Computed values

Crystal & Symmetry & Case & Functional & Remark & Result & measured \\
\hline
perovskite KZnF3 & Pm-3m & - & r²SCAN+D3(BJ) & - & static relative permittivity 8.1 & static permittivity = 8.6 (single crystal, infrared reflectivity at room temperature) \\
Ca$_{2}$AsCl & P3m1 & at a (0001) biaxial strain of +1.5%, indices referred to the ordered structure's axes & HSEsol & - & theoretical width of the largest electronic gap close to E$_{F}$ 2.417 eV; theoretical highest occupied to lowest unoccupied eigenvalue gap 2.417 eV & - \\
half-Heusler MgAuSn & F-43m & - & DFT-PBE & - & density of electronic states g(E) within roughly 0.4 eV on either side of the Fermi level 0.322 states/eV per atom & - \\
ordered In$_{0.25}$Al$_{0.75}$As & P$\bar{4}$m2 & neutral As vacancy (V$_\text{As}$) (next to 2 Al and 2 In), 32-atom simulation cell & DFT (LDA) & doubtful & net spin magnetic moment per cell 0.003 Bohr magnetons; largest on-site spin moment 0.000 Bohr magnetons & - \\
B1 yttrium bismuthide & - & neutral Bi vacancy (V$_\text{Bi}$), Y-rich environment, 32 atoms per supercell & r²SCAN+SOC & doubtful: it includes the strain energy of another functional's geometry & formation enthalpy 1.00 eV & - \\
Fe$_{3}$Si (triiron silicide) & Fm$\bar{3}$m & - & DFT (r2SCAN) & - & net magnetic moment μ 1.63 μB per atom & saturation moment per atom = 1.2 μB (DO3, extrapolated to 0 K) \\
Al$_{6}$ZnAgHf$_{4}$ & C2/m & - & PW91 & - & density of electronic states g(E) within roughly 0.4 eV on either side of the Fermi level 0.562 states/eV per atom & - \\
ordered InTe$_{0.5}$Se$_{0.5}$ & R3m & 2D sheet, 1 layer thick & PBE+D3(BJ) & - & harmonic mean of the directional hole effective masses 0.222 m_e & - \\
Au$_{2}$S$_{3}$ (auric sulfide) & Fdd2 & (010) slab, 3.5 Å thick film & DFT-PBEsol & - & average nearest-neighbour interatomic distance 2.193 Å; extent of the slab's atomic coordinates along the surface normal 2.103 Å; minimum interatomic distance 2.098 Å & - \\
ZnBi2SnO6 & R3 & As substituting for Bi (site 2 of 2), 1 in 8 & PET-OMat-S (machine-learned potential) & - & energy of substitution 0.46 eV & - \\
WZ gallium(III) arsenide(10$\bar{1}$0) & - & 3.5 Å thick film & DFT-PBE & - & VBM depth below vacuum 5.30 eV & GaAs (F-43m): ionisation energy = 5.56 eV \\
ZrO2 & Pca21 & (100) surface, 13.3 Å film & DFT-PBEsol & doubtful: it includes the strain energy of another functional's geometry & surface energy σ 1.45 J m⁻² & ZrO2 (amorphous): mean surface energy = 0.5 J/m² (surface in air, drop solution calorimetry) \\
Cu3Sn & Pmmn & (100) surface, 6.5 Å film & revPBE & - & theoretical energy band gap 0.00 eV & bulk Cu3Sn (Cmcm): band gap = 0 eV (metallic, no gap) \\
NbSiC$_{2}$ & P6$_{3}$mc & neutral Nb vacancy (V$_\text{Nb}$), 32 atoms per supercell, pure elements as reference & DFT (LDA) & - & formation enthalpy 3.89 eV & - \\
WGeSi & Amm2 & neutral W on the Ge site (W$_\text{Ge}$) (next to 2 Ge, 3 Si and 5 W), 24 atoms per supercell, pure elements as reference & DFT-PBE & doubtful: it includes the strain energy of another functional's geometry & formation enthalpy 2.37 eV & - \\
In$_{3}$P$_{2}$As & I$\bar{4}$m2 & neutral As vacancy (V$_\text{As}$), 30-atom simulation cell & PW91 & doubtful: the moment doesn't fit the electron count, so bands are partly filled on this k-mesh & net spin magnetic moment per cell 0.748 Bohr magnetons; largest on-site spin moment 0.082 Bohr magnetons & - \\
ordered SrHf$_{0.25}$Zr$_{0.75}$O$_{3}$ & P4/m & - & DFT-PBE & - & volume per atom 14.1 A^3/atom & - \\
ordered GaP$_{0.2}$As$_{0.4}$Sb$_{0.4}$(11$\bar{2}$0) & R3m & 6.2 Å thick film & HSE03 & - & theoretical energy band gap 0.63 eV & - \\
HfS$_{2}$ (hafnium disulphide) & - & 2D sheet & DFT-PBEsol & - & VBM depth below vacuum 6.29 eV & - \\
antiperovskite SnCa$_{3}$O & - & - & DFT-PBEsol & doubtful & polycrystalline longitudinal elastic wave velocity v$_{l}$ 5.667 km/s; S-wave velocity of the polycrystalline material 3.530 km/s; Debye temperature Θ$_{D}$ from the average sound velocity 414.4 K & - \\
ordered W$_{0.5}$Mo$_{0.5}$Si$_{2}$ & Cmmm & - & SevenNet-0 (machine-learned potential) & - & isotropic shear modulus μ (Hill approximation) 60.50 GPa; aggregate Young's modulus Y (VRH) 165.8 GPa & - \\
rutile (titania) & - & P substitutional on O (P$_\text{O}$), 1-in-16 replacement & DFT-PBE & - & cell length a 4.911 Å; length of lattice vector c 2.963 Å; mean distance between the dopant and its 3 nearest neighbours 2.422 Å; change in average atomic volume 10.71 % & - \\
ZrSiC$_{2}$ & R3m & - & DFT (LDA) & doubtful: it includes the strain energy of another functional's geometry & ΔH$_{f}$ 0.05 eV atom⁻¹ & - \\
SnCuAu$_{2}$(110) & P4mm & 5.0 Å thick film & DFT-PBE & doubtful: it includes the strain energy of another functional's geometry & surface energy σ 0.68 J m⁻² & - \\
MgB$_{2}$TiO$_{6}$ & R$\bar{3}$ & neutral B vacancy (V$_\text{B}$), 40-atom simulation cell & vdW-DF-C09 & - & net spin magnetic moment per cell 3 Bohr magnetons; largest on-site spin moment 0.563 Bohr magnetons & - \\
In$_{6}$P$_{4}$SbAs & C222 & neutral In vacancy (V$_\text{In}$) (next to 1 As, 2 P and 1 Sb), 24 atoms per supercell, pure elements as reference & DFT (r2SCAN) & - & formation enthalpy 3.10 eV & - \\
CuCo(11$\bar{2}$0) & P$\bar{6}$m2 & 4.9 Å thick film & DFT-PBEsol & - & average nearest-neighbour interatomic distance 2.348 Å; extent of the slab's atomic coordinates along the surface normal 3.652 Å; minimum interatomic distance 2.297 Å & - \\
In$_{7}$Pt$_{3}$ & Im$\bar{3}$m & Mg substitutional on In (Mg$_\text{In}$) (4-fold site), 1-in-28 replacement & DFT-PBEsol & - & cell length a 9.436 Å; mean distance between the dopant and its 4 nearest neighbours 2.777 Å; change in average atomic volume -0.385 % & - \\
ordered Sn$_{0.375}$Si$_{0.125}$Ge$_{0.5}$ & P$\bar{4}$3m & - & PET-OMAD-S (machine-learned potential) & - & K$_{0}$ 54 GPa & - \\
ordered In$_{0.5}$Ga$_{0.5}$Te & R$\bar{3}$m & Mg substitutional on In (Mg$_\text{In}$), 1-in-7 replacement & DFT-PBEsol & - & energy of substitution -0.94 eV & - \\
NiPtCu$_{4}$Fe$_{2}$ & Amm2 & - & DFT (LDA) & - & net magnetic moment μ 0.85 μB per atom & - \\
Sc$_{2}$YN$_{3}$ & P2/m & neutral N vacancy (V$_\text{N}$) (site 3 of 4), 24-atom simulation cell & PW91 & - & theoretical width of the largest electronic gap close to E$_{F}$ 0.438 eV; theoretical highest occupied to lowest unoccupied eigenvalue gap 0.000 eV & - \\